DFT results

* SnGeO4 in Cmmm: r2SCAN+rVV10, averaged at 300 K mean hole mass 1.49 mₑ
* Sn7Sc3 in Cmmm: r²SCAN bulk modulus 67 GPa
* ZnCaSi3O8 in P-1: r²SCAN volume 13.0 Å³/atom; vs experiment: volume = 12.99 Å³/atom (293 K, diffraction)
* TaSr3NaO6 in R-3c: r2SCAN+rVV10 formation energy -3.11 eV/atom
* Na2SO3 in P-3: HSE calculated band gap 6.44 eV
* IrTe6Cl3 in R-3c: perturbation theory (r2SCAN) electronic permittivity, as AMSET was given it 8.7
* Fe6ZnInN2 in R-3m: r²SCAN net magnetic moment 0.03 μB/atom
* chalcopyrite MgSiP2 in I-42d, temperature: 300: r²SCAN lattice thermal conductivity in its best direction at 300 K by the Boltzmann equation in r2SCAN 26.61 W/(m K), mean lattice thermal conductivity with one isotope of each element at 300 K by the Boltzmann equation in r2SCAN 27.04 W/(m K), share of the heat-carrying phonons' scattering that is by four-phonon collisions at 300 K by the Boltzmann equation in r2SCAN 6.5 %, free path beyond which half of the heat is carried at 300 K by the Boltzmann equation in r2SCAN 202.4 nm, lattice thermal conductivity along a at 300 K by the Boltzmann equation in r2SCAN 26.61 W/(m K), lattice thermal conductivity along b at 300 K by the Boltzmann equation in r2SCAN 26.61 W/(m K)
* orthorhombic ZrCaO3: r²SCAN lattice thermal conductivity along a at 300 K by the Boltzmann equation in r2SCAN 3.96 W/(m K), lattice thermal conductivity along b at 300 K by the Boltzmann equation in r2SCAN 4.65 W/(m K), lattice thermal conductivity along c at 300 K by the Boltzmann equation in r2SCAN 4.43 W/(m K), free path beyond which half of the heat is carried at 300 K by the Boltzmann equation in r2SCAN 24.0 nm, mean lattice thermal conductivity with one isotope of each element at 300 K by the Boltzmann equation in r2SCAN 4.38 W/(m K), share of the heat-carrying phonons' scattering that is by four-phonon collisions at 300 K by the Boltzmann equation in r2SCAN 15.0 %; vs experiment: thermal conductivity = 4.6 W/(m K) (commercial dielectric ceramic grade)
* HgNbZrC in P63mc: r²SCAN volume 16.8 Å³/atom
* CoIr in P-6m2: r²SCAN density 16.17 g/cm³, energy above competing phases 11 meV/atom, cohesive energy 5.91 eV/atom, states at Fermi level 0.72 per eV per atom
* In2Rb4S5 in P-1: r2SCAN+rVV10 formation energy -1.24 eV/atom